We ran DFT (LDA) on C15 NbCr2 (Fd-3m) (+2% uniaxial strain along [110], other dimensions held) and found that its calculated band gap is 0.00 eV.

We ran MS0 on ZrP2O6H2 (P-3m1) (remark: doubtful: it includes the strain energy of another functional's geometry) and found that its energy of formation is -2.34 eV per atom.

We ran r2SCANh on SrYLuF8 (C2/m, no. 12) (remark: doubtful: the cells may differ in a second way, such as a distortion that only some of them made, so their differences needn't come from the stated change) and found that its calculated band gap is 8.93 eV.

When Pd6CuAu (P2/m, no. 10) is calculated with DFT (PBEsol), the volume is 14.5 Å³ per atom.

When Y6IrO12 (R-3, no. 148) is calculated with MACE-MPA-0 (machine-learned potential), the energy of formation is -3.13 eV per atom.

When C6H16O14 (P-1) (at 1 GPa) is calculated with M06 (remark: doubtful: the run may have ended in a false, metastable or unconverged electronic or spin state), the calculated band gap is 7.55 eV.

We ran r2SCAN+D3(BJ) on TaNbS4 (P-3m1) (+2% biaxial strain in the (0001) plane, other dimensions held) and found that its density of states within about 0.4 eV of the Fermi level is 0.679 states/eV per atom, its energy relative to the unstrained cell is 13.01 meV/atom and its mean in-plane stress, positive in tension is 5.025 GPa.

We ran DFT (r2SCAN) on Ti2Cu3 (P4/nmm, no. 129) (ε_biax = +2.4% in the (001) plane) and found that its density of states within about 0.2 eV of the Fermi level is 0.347 states/eV per atom, its spin polarisation near the Fermi level is -5.60 %, its largest spin moment on one atom is 0.324 μB, its energy relative to the unstrained cell is 10.85 meV/atom and its mean in-plane stress, positive in tension is 5.299 GPa.

We ran hybrid DFT (HSE06) on FePd2Ni (P2/m, no. 10) (remark: doubtful: it includes the strain energy of another functional's geometry) and found that its energy of formation is -0.23 eV per atom.

When CsZnCoH6 (P312, no. 149) is calculated with DFT (PBEsol), the mean electron mass is 0.82 electron masses.

We ran PET-OMAD-S (machine-learned potential) on Mg3Zn2STe4 (R3m, no. 160) and found that its energy of formation is -0.67 eV per atom.

When Ba4Bi2S (I4/mmm, no. 139) (at 3 GPa) is calculated with PBE0, the calculated band gap is 1.68 eV.

We ran PET-OMAD-S (machine-learned potential) on AgZnTe2 (Aem2, no. 39) and found that its shear modulus (Hill average) is 7.70 GPa, its Young's modulus (Hill average) is 21.98 GPa, its highest zone-centre vibration of the computed cell is 183.6 cm⁻¹, its energy relative to the I-42d order is -1.498 meV/atom, its Poisson's ratio (Hill average) is 0.427 and its longitudinal speed of sound in a polycrystal is 3.130 km/s.

When CaY3Al8 (R3m) is calculated with DFT (r2SCAN), the energy of formation is -0.53 eV per atom.

We ran DFT (r2SCAN) on Ba2Cu2PAs (P-6m2) (+1.5% biaxial strain in the (10-10) plane) and found that its density of states within about 0.2 eV of the Fermi level is 0.113 states/eV per atom, its energy relative to the unstrained cell is 3.910 meV/atom and its mean in-plane stress, positive in tension is 1.752 GPa.

When PbO (Pm-3m, no. 221) is calculated with WC, the calculated band gap is 0.00 eV. When PbO (litharge (α, tetragonal), P4/nmm) is measured, the band gap is 1.9 eV.

When HfZrO2Se2 (Pmm2, no. 25) (at 6 GPa) is calculated with DFT (PBEsol), the lattice constant a is 3.872 Å, the lattice constant b is 3.879 Å, the lattice constant c is 7.395 Å, the density is 6.873 g/cm³, the mean distance to the nearest neighbour is 2.187 Å and the shortest distance from Hf to its first shell of neighbours is 1.953 Å.

We ran MACE-MPA-0 (machine-learned potential) on AuCuSO (R3m) (remark: without LO-TO splitting) and found that its top optical phonon is 539 cm⁻¹.

When In3Al3P2As4 (P3m1) is calculated with hybrid DFT (HSE06), the lattice constant a is 4.109 Å, the lattice constant c is 20.23 Å, the density is 4.418 g/cm³, the mean distance to the nearest neighbour is 2.481 Å, the shortest distance from In to its first shell of neighbours is 2.559 Å and the longest distance from In to its first shell of neighbours is 2.637 Å.

We ran vdW-DF3-opt2 on HfScIr2 (P4_2/mmc, no. 131) (remark: doubtful: the cells may differ in a second way, such as a distortion that only some of them made, so their differences needn't come from the stated change) and found that its density of states within about 0.4 eV of the Fermi level is 0.698 states/eV per atom.

We ran AM05 on Nb2MoRu4Ag (P4/mmm) and found that its density of states within about 0.2 eV of the Fermi level is 0.814 states/eV per atom.

We ran DFT (r2SCAN) on ZrS (P4/nmm) (-3% biaxial strain in the (110) plane) and found that its strain normal to the (110) plane is 1.018 %.

We ran WC on In4AlP4Sb (Imm2) and found that its volume is 26.4 Å³ per atom.

We ran rVV10 on NpRu2 (Fd-3m) (remark: doubtful) and found that its volume is 18.0 Å³ per atom. In experiments on it, the volume is 17.20 Å³/atom (diffraction).

We ran B3PW91 on CHI3 (P63) (at 8 GPa) and found that its calculated smallest direct gap is 2.892 eV.

When TiZr2S5Se (Cm, no. 8) is calculated with r2SCAN+rVV10, the onset of strong absorption (10 per μm) is 1.425 eV, the reflectance at 589 nm is 39.96 %, the refractive index at 589 nm is 3.590, the extinction coefficient at 589 nm is 1.687, the refractive index at 193 nm is 1.956 and the extinction coefficient at 193 nm is 1.906.

We ran DFT (PBEsol) on HfNiGa (P-62m, no. 189) (ε_biax = -1.5% in the (0001) plane) and found that its density of states within about 0.2 eV of the Fermi level is 0.416 states/eV per atom, its energy relative to the unstrained cell is 4.528 meV/atom and its mean in-plane stress, positive in tension is -2.147 GPa.

We ran PET-OMat-S (machine-learned potential) on Y2Hf3N4 (P-3m1) (remark: without LO-TO splitting) and found that its top optical phonon is 529 cm⁻¹.

When NpCuPO (P4/nmm, no. 129) is calculated with hybrid DFT (HSE06), the density of states within about 0.2 eV of the Fermi level is 0.092 states/eV per atom, the spin polarisation near the Fermi level is 74.22 % and the largest spin moment on one atom is 2.668 μB.

We ran DFT (LDA) on Ti2NiAl3 (R-3m, no. 166) (remark: doubtful: it includes the strain energy of another functional's geometry) and found that its energy of formation is -0.48 eV per atom.

When Co4Pt (I4/m) (spins 120° spiral) is calculated with DFT (LDA), the density of states within about 0.4 eV of the Fermi level is 2.225 states/eV per atom and the largest spin moment on one atom is 0.004 μB.

When C5FeO5 (C2/c) is calculated with CAM-B3LYP, the calculated smallest direct gap is 8.084 eV.